First-principles data

## Nb2NiAl3 (space group #166)
hybrid DFT (HSE06) results
bulk modulus K: 171 GPa

## La4PdAg3 (space group #25), (001)-plane biaxial strain: +1.5%, cell clamped out of plane
TASK results
average DOS within approximately ±0.2 eV of the Fermi level: 0.750 states/eV per atom

## Pb3CdS4 (space group #123)
DFT (PBEsol) results
ΔH_f: -0.53 eV per atom

## Cd2LuPt (space group #63), same cell size and shape as Cd2LaPt
optB88-vdW results
average DOS within approximately ±0.2 eV of the Fermi level: 0.486 states/eV per atom

## GaAl3P3Bi (space group #160)
MACE-MPA-0 (machine-learned potential) results
volume per atom: 23.4 A^3/atom

## Ta2Pt2GeSi (space group Pmc21)
MACE-MPA-0 (machine-learned potential) results
Hill-averaged shear modulus G_H: 68.91 GPa
E_VRH: 189.1 GPa
ν_VRH: 0.372
aggregate compressional wave velocity V_P: 4.715 km s⁻¹
transverse sound velocity v_t of the polycrystalline aggregate: 2.128 km s⁻¹
θ_D^el: 286.5 K

## ordered GeSe0.25Te0.75 (space group #6), under uniaxial strain of +1.6% in the [100] direction, other dimensions fixed
HSE12s results
computed minimum direct energy gap: 0.665 eV

## Sr4PSbICl (space group #1)
WC results
remark: doubtful: it includes the strain energy of another functional's geometry
relative energy vs. P2/m ordering: 6.041 meV per atom

## ZnSiSbP (space group #24)
AM05 results
computed minimum direct energy gap: 0.420 eV

## Sc3SbIn2F14 (space group #44), 5 GPa
HSE06+BSE results
exciton binding energy (lowest direct state): 1.024 eV
energy of the first bright exciton: 4.117 eV
refractive index at λ = 589 nm from the Bethe–Salpeter equation: 1.915

## C22H8S6 (space group #2), 1 GPa
r2SCAN+D3(BJ) results
volume per atom: 11.2 A^3/atom
expt.: C22H8S6 (P-1) at ambient pressure: volume = 12.17 Å³/atom (298 K, diffraction)

## Co4RuNi (space group #187)
DFT-LDA results
net spin moment: 1.11 μB/atom

## Ca2MgSO6 (space group #225)
SevenNet-0 (machine-learned potential) results
ΔH_f: -2.12 eV per atom

## SnY4S7 (space group #164)
r2SCAN+rVV10 results
ΔH_f: -2.05 eV per atom

## Au6BBi2 (space group Fm-3m)
DFT (PBEsol) results
ΔH_f: 0.15 eV per atom

## GdAu6Si2 (space group #123)
hybrid DFT (HSE06) results
net spin moment: 0.79 μB/atom

## LuGe3 (space group #63)
PET-MAD-S 1.6 (machine-learned potential) results
Hill-averaged shear modulus G_H: 54.88 GPa
E_VRH: 133.6 GPa
ν_VRH: 0.217
aggregate compressional wave velocity V_P: 4.269 km s⁻¹
transverse sound velocity v_t of the polycrystalline aggregate: 2.567 km s⁻¹
θ_D^el: 313.6 K

## Cu2GeSe3 (space group Cc), +0.5% uniaxial strain along [100]
DFT (PBEsol) results
E(ε) − E(0): 0.125 meV per atom
uniaxial normal stress (compression negative): 0.411 GPa

## In6N5As (space group P31m), -2.4% uniaxial strain along [11-20]
BEEF-vdW results
E(ε) − E(0): 3.922 meV per atom
uniaxial normal stress (compression negative): -2.830 GPa

## Rb2CaBr4 (space group #139)
G0W0+BSE results
exciton binding energy (lowest direct state): 0.869 eV
energy of the first bright exciton: 5.918 eV
refractive index at λ = 589 nm from the Bethe–Salpeter equation: 1.707

## Ta4Rh (space group #87), (001)-plane biaxial strain: +3%, cell clamped out of plane
BEEF-vdW results
average DOS within approximately ±0.2 eV of the Fermi level: 0.838 states/eV per atom

## Mg2AgGaTe3Se (space group #1)
CAM-B3LYP results
computed band-gap energy: 4.40 eV

## XeF2 (space group #139), 4 GPa
B1WC results
computed minimum direct energy gap: 3.940 eV

## Pd6PtGe4 (space group #156), same cell size and shape as Ni6PtGe4
DFT (r2SCAN) results
average DOS within approximately ±0.4 eV of the Fermi level: 0.327 states/eV per atom